Simulation summary

Q: What does GGA-PBEsol give for W2NbCN2 (space group Pm)?
A: The V/N is 11.0 Å3/atom.

Task: estimate the GGA-PBE result for SnCdO2 (space group Pm, No. 6).
Answer: V/N 17.9 Å3/atom

Task: estimate the GGA-PBEsol result for Cd2SeTe (space group Pmc21).
Answer: V/N 31.1 Å3/atom

Q: What does GGA-PBEsol give for ordered Zr0.75Hf0.25O2 (space group Pmm2, No. 25) (under uniaxial strain of +0.75% in the [100] direction)?
A: The V/N is 11.0 Å3/atom.

Task: estimate the PET-MAD-S 1.6+D3(BJ) (machine-learned potential) result for TiSn2S4Se2 (space group P-3m1) (-1.6% biaxial strain in the (0001) plane).
Answer: V/N 22.3 Å3/atom

Q: What does GGA-PBEsol give for B2 RuTi (space group Pm-3m, No. 221)?
A: The V/N is 14.1 Å3/atom.
In experiments on RuTi (Pm-3m), the volume is 14.47 Å³/atom (diffraction).

Q: What does PET-OMAD-S (machine-learned potential) give for Sc4In3N7 (space group R-3m) (R-3m order with 14% unlike pairs)?
A: The V/N is 11.7 Å3/atom.

Q: What does non-SCC DFTB (tight binding) give for silica (SiO2) (space group I-4, No. 82) (remark: doubtful)?
A: The V/N is 14.9 Å3/atom.
As measured, SiO2 (P3221) has a volume of 12.56 Å³/atom (298 K, diffraction).

Task: estimate the GGA-PBEsol result for MoZrN2 (space group P-3m1, No. 164).
Answer: V/N 10.8 Å3/atom

Task: estimate the GGA-PBEsol result for ordered W0.5Mo0.5 (space group Cmme, No. 67).
Answer: V/N 15.5 Å3/atom

Task: estimate the GGA-PBE result for Al2B2N3Sb (space group Amm2, No. 38) (at 8 GPa).
Answer: V/N 13.2 Å3/atom

Q: What does GFN1-xTB (tight binding) give for hcp copper?
A: The V/N is 14.0 Å3/atom.
Measurements on Cu (Fm-3m) find a volume of 11.50 Å³/atom (diffraction).

Task: estimate the EAM (force field) result for AgTi2 (space group I4/mmm, No. 139).
Answer: V/N 17.9 Å3/atom

Q: What does GGA-PBEsol give for rock salt zirconium monophosphide (at 7.5 GPa)?
A: The V/N is 17.1 Å3/atom.
As measured, ZrP (Fm-3m) at ambient pressure has a volume of 18.30 Å³/atom (diffraction).

Q: What does r²SCAN+rVV10 give for PbScPBr2 (space group P-6m2, No. 187) (at 3 GPa)?
A: The V/N is 31.9 Å3/atom.

Task: estimate the PET-MAD-S 1.6+D3(BJ) (machine-learned potential) result for ZrTiO4 (space group Pmma) (+1.5% uniaxial strain along [010]).
Answer: V/N 12.8 Å3/atom

Task: estimate the PET-MAD-S 1.6+D3(BJ) (machine-learned potential) result for PdPtRb4F12 (space group R-3m, No. 166).
Answer: V/N 16.8 Å3/atom

Q: What does GGA-PBEsol give for AlMoB MAB phase (at 10 GPa)?
A: The V/N is 11.0 Å3/atom.
In experiments on AlMoB (Cmcm) at ambient pressure, the volume is 11.61 Å³/atom (diffraction).

Task: estimate the r²SCAN+D3(BJ) result for cadmium chloride (CdCl2) (space group P-3m1, No. 164).
Answer: V/N 24.8 Å3/atom
When CdCl2 (R-3m) is measured, the volume is 24.94 Å³/atom (diffraction).

Q: What does r²SCAN give for SnTi2Pb3O9 (space group Pm, No. 6)?
A: The V/N is 13.1 Å3/atom.

Task: estimate the PET-OMat-S (machine-learned potential) result for Ir3Ti3GeSi2 (space group P-62m, No. 189).
Answer: V/N 15.0 Å3/atom

Task: estimate the DFT-LDA result for NiCo2Si6 (space group P-3m1, No. 164).
Answer: V/N 12.4 Å3/atom

Q: What does GGA-PBEsol give for BiBa4Sb (space group I4mm, No. 107) (-2% (001) biaxial strain)?
A: The V/N is 40.7 Å3/atom.

Task: estimate the GGA-PBE result for InAuCs2I6 (space group P4/mmm, No. 123).
Answer: V/N 43.3 Å3/atom

Q: What does GGA-PBE give for Nb2VGeSi5 (space group I4mm, No. 107) (at 3 GPa)?
A: The V/N is 14.2 Å3/atom.

Task: estimate the MACE-MPA-0 (machine-learned potential) result for SnZnMn6C2 (space group P4/mmm, No. 123) (under uniaxial strain of +3.6% in the [100] direction).
Answer: V/N 12.2 Å3/atom

Task: estimate the DFT-LDA result for γ-silicon nitride (space group Fd-3m, No. 227).
Answer: V/N 8.2 Å3/atom
As measured, Si3N4 (P63/m) has a volume of 10.39 Å³/atom (150 K, diffraction).

Task: estimate the DFT-LDA result for rock-salt TiN (space group Fm-3m).
Answer: V/N 9.1 Å3/atom
Experimentally, it has a volume of 9.49 Å³/atom (diffraction).

Q: What does PET-OMat-S (machine-learned potential) give for Ca3Cu2FeO6 (space group P4/mmm)?
A: The V/N is 12.3 Å3/atom.

Task: estimate the r²SCAN result for ordered InP0.5Sb0.5 (space group P-4m2, No. 115).
Answer: V/N 30.2 Å3/atom

Q: What does PET-OMat-S+D3(BJ) (machine-learned potential) give for BaAg2GeS4 (space group I-42m) (+3% biaxial strain in the (001) plane)?
A: The V/N is 23.7 Å3/atom.
When unstrained BaAg2GeS4 (I-42m) is measured, the volume is 23.36 Å³/atom (diffraction).

Task: estimate the PET-OMat-S (machine-learned potential) result for NiAs-type chromium antimonide (under uniaxial strain of +1% in the [11-20] direction).
Answer: V/N 20.6 Å3/atom
Measurements on unstrained CrSb (P63/mmc) find a volume of 19.88 Å³/atom (diffraction).